{"formula": "Sr6Bi3IBr2", "sg": "C2/m, monoclinic", "xc": "DFT (PBEsol)", "remark": "without LO-TO splitting", "ω_max(Γ) [cm^-1]": 133}
{"formula": "K3TaO8", "sg": "I-42m, tetragonal", "case": "fixed Rb3TaO8 cell", "xc": "PBE0@PBE", "theoretical direct band gap [eV]": 6.349}
{"formula": "B2 TiAl", "xc": "r2SCAN meta-GGA", "DOS within ~0.2 eV of EF [states/eV per atom]": 0.956, "avg. Fermi velocity vF [10⁵ m/s]": 3.148, "energy relative to the P4/mmm phase [meV/atom]": 139.9}
{"formula": "Zr2Ti2PbP", "sg": "I4mm, tetragonal", "xc": "MACE-MPA-0 (machine-learned potential)", "shear modulus (VRH average) [GPa]": 55.78, "Young's modulus (Voigt–Reuss–Hill average) [GPa]": 147.2, "elastic constant C11 [GPa]": 167.1, "elastic constant C12 [GPa]": 116.3, "elastic constant C13 [GPa]": 116.4, "elastic constant C33 [GPa]": 198.8}
{"formula": "CaY2Pt2Au", "sg": "I4mm, tetragonal", "xc": "DFT (PBEsol)", "bulk modulus [GPa]": 88}
{"formula": "Ga2AsSb", "sg": "Cm, monoclinic", "case": "uniaxially strained by -1.5% along [100]", "xc": "DFT (PBEsol)", "lowest zone-center optical phonon frequency (negative if imaginary) [cm^-1]": 42.66}
{"formula": "hcp Zn", "sg": "P63/mmc", "xc": "SevenNet-0 (machine-learned potential)", "volume [Å^3/atom]": 15.1, "measured": "volume = 15.21 Å³/atom (diffraction)"}
{"formula": "SiSbH", "sg": "P3m1", "xc": "r²SCAN+rVV10", "average electron effective mass [m_e]": 0.26}
{"formula": "Co3Ga2Ge", "sg": "Cmmm, orthorhombic", "xc": "HSE06 hybrid DFT", "volume [Å^3/atom]": 11.8}
{"formula": "Au2In3Sb", "sg": "P-4m2", "xc": "DFT (PBEsol)", "lowest zone-center optical phonon frequency (negative if imaginary) [cm^-1]": 45.52, "ρab (phonon-limited, 300 K) [uOhm cm]": 20.45, "c-axis ρe-ph at room temperature [uOhm cm]": 24.88, "electron-phonon mass enhancement parameter λ": 0.629, "electron mean free path at room temperature [nm]": 6.893}
{"formula": "Pb2Ge3C", "sg": "Cm, monoclinic", "case": "fixed Sn2Ge3C cell", "xc": "HSE06 hybrid DFT", "DOS within ~0.2 eV of EF [states/eV per atom]": 0.053}
{"formula": "YFe2Ga2C", "sg": "P4/mmm, tetragonal", "case": "+1.5% (001) biaxial strain", "xc": "SOGGA", "DOS within ~0.2 eV of EF [states/eV per atom]": 0.720, "strain energy [meV/atom]": 7.608, "mean in-plane normal stress in the tension-positive convention [GPa]": 5.878}
{"formula": "Ca2AlF8", "sg": "C2/m, monoclinic", "case": "shear strain of +1.5% between the [100] and [010] directions", "xc": "SevenNet-0 (machine-learned potential)", "strain energy [meV/atom]": 0.068, "shear stress component [GPa]": 0.123}
{"formula": "HfMo2O8", "sg": "P-3m1", "case": "-1.2% biaxial strain in the (0001) plane", "xc": "vdW-DF", "remark": "doubtful: it relaxed to a cell whose proportions differ from the given one's by over 8%", "volume [Å^3/atom]": 16.4}
{"formula": "SrAg4P2", "sg": "R-3m", "xc": "SCAN", "DOS within ~0.2 eV of EF [states/eV per atom]": 0.079}
{"formula": "TaNi", "sg": "P2_1/m, monoclinic", "xc": "DFT (PBEsol)", "bulk modulus [GPa]": 227}
{"formula": "Cd4ZnSeTe4", "sg": "I-4m2, tetragonal", "case": "-1.5% (001) biaxial strain", "xc": "HSE06 hybrid DFT", "lattice strain Δd/d0 of the (001) planes [%]": 1.881}
{"formula": "CsZn2BO3Cl2", "sg": "R32, rhombohedral", "case": "-0.5% (0001) biaxial strain", "xc": "r2SCAN meta-GGA", "volume [Å^3/atom]": 23.1}
{"formula": "stannite Cu2ZnGeS4", "sg": "I-42m, tetragonal", "case": "-1.5% (001) biaxial strain", "xc": "GLLB-SC", "theoretical VBM–CBM gap [eV]": 1.66, "measured": "unstrained Cu2ZnGeS4 (stannite, I-42m): band gap = 2.25 eV (300 K, direct)"}
{"formula": "Rh2PtInB", "sg": "P4/mmm, tetragonal", "xc": "OFR2", "volume [Å^3/atom]": 14.1}
{"formula": "Cu2HgSnSe3Te", "sg": "Cm, monoclinic", "xc": "DFT (PBEsol)", "DOS within ~0.2 eV of EF [states/eV per atom]": 0.089}
{"formula": "TiRuCoGa", "sg": "F-43m, cubic", "xc": "rSCAN", "DOS within ~0.2 eV of EF [states/eV per atom]": 0.117}
{"formula": "TiNbZr4Zn6", "sg": "I4/mmm, tetragonal", "xc": "DFT (PBEsol)", "ΔHf [eV per atom]": -0.21}
{"formula": "Cu2Ga4As2SeS3", "sg": "C2, monoclinic", "xc": "GW (G₀W₀@r²SCAN)", "theoretical VBM–CBM gap [eV]": 0.64}